## AlSbO$_3$ in R3m
r2SCAN results
heat of formation: -2.31 eV per atom

## Cu2CdSiSeTe3 in Cm
PBEsol results
remark: doubtful: the gap is so narrow that the bands may be inverted
electron band mass: 0.05 m0

## sodium bismuth zirconium oxide NaBiZr$_2$O$_6$ in Imm2
MACE-MPA-0 (machine-learned potential) results
remark: without LO-TO splitting
highest optical phonon frequency at Γ: 737 cm^-1

## SrCO$_3$ in R3m, [1$\bar{1}$00] axis strained by +2%, remaining dimensions unchanged
PBEsol+D3(BJ) results
computed lowest direct bandgap: 4.696 eV

## InAlBP3 in Cm
PET-MAD-S 1.6 (machine-learned potential) results
remark: without LO-TO splitting
highest optical phonon frequency at Γ: 664 cm^-1

## intermetallic Nb$_2$Co in I4/mcm, (110) in-plane biaxial strain of -1.5%
PBEsol results
lowest ω$_{opt}$(Γ) (< 0 if imaginary): 135.5 cm^-1

## GaAl$_3$Sb$_3$As in Pm
HLE17 results
directionally averaged hole effective mass (harmonic mean): 0.159 m0

## Ca$_2$Na$_2$SeTeF$_2$ in P4mm
r2SCAN results
static dielectric constant ε$_0$: 15.0

## YSi2 in P6/mmm
SOGGA results
cell volume per atom: 18.4 Å³/atom
experiment: volume 17.71 Å³/atom (diffraction)

## Mn3AgN in P-4m2
HSE06 results
heat of formation: -0.22 eV per atom

## magnesium cadmium oxide MgCd$_3$O$_4$ in P$\bar{4}$3m, +1.5% strain applied along the [110] axis
HSE06 results
remark: without LO-TO splitting
highest optical phonon frequency at Γ: 504 cm^-1

## TiMoCN in Pmm2
MACE-MPA-0 (machine-learned potential) results
B$_0$: 327 GPa

## Cu$_2$HgGeS$_2$Te$_2$ in Fmm2
LDA results
computed band gap: 0.00 eV

## Mg2Bi2S4BrCl in Cm
HSE06 results
speed of sound (shear waves, polycrystal): 2.159 km/s
Debye characteristic temperature from elastic data: 248.0 K

## indium gallium aluminum antimonide InGa$_3$Al$_4$Sb$_8$ in R3m
r2SCAN results
heat of formation: -0.24 eV per atom

## intermetallic WMoRuNi in Pmm2
HSE06 results
computed band gap: 0.00 eV

## BaPbWO6 in P312, at 4 GPa
LDA results
computed band gap: 1.43 eV

## Mg5CdZn4Sn2 in I4/mmm, +2.4% biaxial strain in the (001) plane
r2SCAN results
unit-cell parameter a: 4.532 Å
unit cell dimension c: 23.36 Å
crystal density: 5.073 g/cm^3
nearest-neighbor distance averaged over all atoms: 2.910 Å
shortest Mg–neighbor distance in the first coordination shell: 2.840 Å
longest Mg bond length in the first coordination shell: 3.264 Å

## TiIrPt in P63/mmc
RPA@r²SCAN results
heat of formation: -0.80 eV per atom

## yttrium palladium germanide YPd$_2$Ge$_2$ in I4/mmm, -0.5% strain applied along the [100] axis
PET-OMat-S (machine-learned potential) results
lowest ω$_{opt}$(Γ) (< 0 if imaginary): 82.61 cm^-1

## intermetallic MgYAu$_2$ in Fm$\bar{3}$m
LDA results
B$_0$: 105 GPa

## SiBr$_2$Cl in C2/m, under an applied pressure of 0.5 GPa
LDA results
cell volume per atom: 26.0 Å³/atom

## intermetallic CdRhNiSn in F$\bar{4}$3m
MACE-MPA-0 (machine-learned potential) results
remark: without LO-TO splitting
highest optical phonon frequency at Γ: 155 cm^-1

## intermetallic La$_3$Zn$_2$Ga in P4/mmm, (100) in-plane biaxial strain of -1.5%
rMS-RPBEl results
computed band gap: 0.00 eV

## ScPt2Zn3 in P6/mmm
PET-MAD-S 1.6 (machine-learned potential) results
cell volume per atom: 16.2 Å³/atom

## ZrSe$_2$Br$_2$ in C2/m
BEEF-vdW results
heat of formation: -1.23 eV per atom

## Ti3Ni in Pm-3n
PBEsol results
lowest ω$_{opt}$(Γ) (< 0 if imaginary): 148.0 cm^-1

## Fe2CoPt2Ni in P4mm
r2SCAN results
lowest ω$_{opt}$(Γ) (< 0 if imaginary): 63.44 cm^-1

## scheelite-type BaWO$_4$, shear strain of +3.6% between the [110] and [001] directions
HSE06 results
nearest-neighbor distance averaged over all atoms: 1.932 Å
shortest W–neighbor distance in the first coordination shell: 1.775 Å
longest W bond length in the first coordination shell: 1.777 Å

## Ti$_2$Si$_2$TeSe in P4mm
PET-MAD-S 1.6 (machine-learned potential) results
remark: doubtful: it relaxed to a cell whose proportions differ from the given one's by over 8%; without LO-TO splitting
highest optical phonon frequency at Γ: 400 cm^-1

## ZrZnGa in C2/m
BEEF-vdW results
heat of formation: -0.45 eV per atom

## lead magnesium tin selenide Pb$_2$MgSnSe$_4$ in P2/m
PET-OMAD-S (machine-learned potential) results
remark: without LO-TO splitting
highest optical phonon frequency at Γ: 180 cm^-1